TiNaS2 (space group P-3m1, No. 164) / HSE06 / volume per atom: 17.9 Å^3/atom [experiment: TiNaS2 (R-3m): volume 17.87 Å³/atom (diffraction)]
In5CdPd2 (space group Amm2, No. 38), under an applied pressure of 3 GPa / PBEsol / volume per atom: 20.0 Å^3/atom
MnGe2 (space group I4/mcm, No. 140) / PBEsol / volume per atom: 14.1 Å^3/atom
Hf4RuAlC2 (space group P-6m2) / r²SCAN (remark: doubtful) / volume per atom: 15.8 Å^3/atom